First-principles data

compound	symmetry	system	theory	remark	result	experiment
MoAl	Cmmm, No. 65	-	hybrid DFT (HSE06)	-	mean density of states in a window of roughly ±0.2 eV centred on E_F 0.373 states/eV per atom; average v_F 9.592 10⁵ m/s	-
ordered Sn0.375Si0.125Ge0.5	Cm, No. 8	-3% uniaxial strain along [001]	vdW-DF3-opt2	-	mean density of states in a window of roughly ±0.2 eV centred on E_F 0.106 states/eV per atom	-
Cd4Zn2Se5Te	P3m1, No. 156	at 1.5 GPa	hybrid DFT (HSE06)	-	calculated E_g 0.78 eV	-
KNa2TlBrCl3	Pm	-	PET-OMat-S+D3(BJ) (machine-learned potential)	-	polycrystalline transverse sound velocity 1.752 km/s; elastic Debye temperature θ_D 192.5 K	-
Lu2S	P4/nmm, No. 129	-	LAK	-	mean density of states in a window of roughly ±0.2 eV centred on E_F 0.585 states/eV per atom	-
AuIrO2	P63/mmc, No. 194	-	SevenNet-l3i5 (machine-learned potential)	without LO-TO splitting	highest-frequency Γ mode without LO–TO splitting 604 cm-1	-
Zr2TaSi6	C222	-	DFT-PBEsol	-	electron-phonon resistivity at 300 K 15.3 μΩ·cm	-
VAg2	P6/mmm, No. 191	-	SevenNet-0 (machine-learned potential)	not the ground state	formation enthalpy 0.41 eV atom⁻¹	-
MgY2Te4	R-3m, No. 166	-	PET-MAD-S 1.6+D3(BJ) (machine-learned potential)	-	formation enthalpy -1.46 eV atom⁻¹	-
cubic CdSe	F-43m, No. 216	-	DFT-PBEsol	-	effective mass of electrons 0.05 m_0	CdSe (F-43m): electron mass = 0.119 m_e (film, doped, 10.5 nm, 4.2 K, cyclotron resonance)
Rb2SnH6	P-3m1, No. 164	-	hybrid DFT (HSE06)	-	elastic Debye temperature θ_D 224.7 K	-
B2NP	Pmc21, No. 26	-	PET-OMat-S (machine-learned potential)	without LO-TO splitting	highest-frequency Γ mode without LO–TO splitting 922 cm-1	-